Simulation summary

[r2SCAN+D4] hexagonal Sb2Te: V/N = 32.0 Å^3/atom
[r2SCAN+U+rVV10] triclinic Fe4Br7F3 (P1): V/N = 23.8 Å^3/atom
[DFT-r2SCAN] anatase titanium dioxide: V/N = 11.4 Å^3/atom; vs experimental value: volume 11.17 Å³/atom (diffraction)
[DFT-r2SCAN] hexagonal Zr3Ti2Sb3S (P63/mcm): V/N = 19.7 Å^3/atom
[DFT-HSE06] monoclinic MoO(OH) (P21): V/N = 8.8 Å^3/atom
[DFT-r2SCAN] rhombohedral La2Fe2Co12Cu3 (R3m): V/N = 13.4 Å^3/atom
[DFT-r2SCAN] cubic molybdenum trifluoride (MoF3) (Im-3): V/N = 18.2 Å^3/atom; vs experimental value: MoF3 (Pm-3m): volume 14.81 Å³/atom (diffraction)
[DFT-r2SCAN] TlIrSe2 (R-3m): V/N = 23.2 Å^3/atom
[r2SCANh] hexagonal BaThN2 (P63/mmc): V/N = 19.6 Å^3/atom
[DFT-r2SCAN] cubic NaLiMgSn (F-43m): V/N = 21.5 Å^3/atom
[r2SCAN+rVV10] orthorhombic Th2SnS5 (Pbam): V/N = 23.0 Å^3/atom
[DFT-r2SCAN] Hf2TaB4N (P63/mmc): V/N = 10.0 Å^3/atom
[DFT-r2SCAN] Sr3Ir4Ga4 (I-43m): V/N = 21.2 Å^3/atom
[DFT-PBE] half-Heusler ErPtSb: V/N = 23.7 Å^3/atom
[DFT-r2SCAN] monoclinic Re2BeSi3 (C2): V/N = 12.3 Å^3/atom
[r2SCAN+U] ferripyrophyllite (FeSi2O5(OH)) (P-1): V/N = 11.5 Å^3/atom
[DFT-r2SCAN] cubic LiSrGaH6 (F-43m): V/N = 11.1 Å^3/atom
[r2SCAN+D4] tetragonal IrCuH8 (I-4): V/N = 7.4 Å^3/atom
[r2SCAN+rVV10] Na6Mg(SO4)4 (P21/c): V/N = 12.0 Å^3/atom; vs experimental value: volume 12.57 Å³/atom (diffraction)
[DFT-r2SCAN] tetragonal SrIr3Sn4 (P4/mmm): V/N = 22.0 Å^3/atom
[DFT-r2SCAN] tetragonal NiFe2WN4 (I-42m): V/N = 11.2 Å^3/atom
[DFT-r2SCAN] K3Pd2F12 (P-4m2): V/N = 16.4 Å^3/atom
[DFT-r2SCAN] hexagonal MnPtAl (P63/mmc): V/N = 14.9 Å^3/atom
[DFT-r2SCAN] orthorhombic LaAuCd2 (Cmcm): V/N = 24.2 Å^3/atom
[DFT-r2SCAN] monoclinic U2Cr2C3 (C2/m): V/N = 12.1 Å^3/atom
[r2SCAN+U+rVV10] Cs3Ti2Br9 (P63/mmc): V/N = 33.2 Å^3/atom
[r2SCAN+rVV10] monoclinic Eu(OH)Cl·2H2O (P21): V/N = 11.5 Å^3/atom
[r2SCAN+rVV10] orthorhombic RbNi(SeH)Se (Fmm2): V/N = 21.6 Å^3/atom
[DFT-r2SCAN] tetragonal Hf2Zr3O10 (I4/mmm): V/N = 10.9 Å^3/atom
[r2SCAN+rVV10] Tl4CdTe3 (Ibam): V/N = 31.3 Å^3/atom
[r2SCAN+U] rhombohedral Ni2Fe5OsO12 (R32): V/N = 10.2 Å^3/atom
[DFT-PBE] hexagonal WOs3 (P63/mmc), spin-unpolarized: V/N = 14.7 Å^3/atom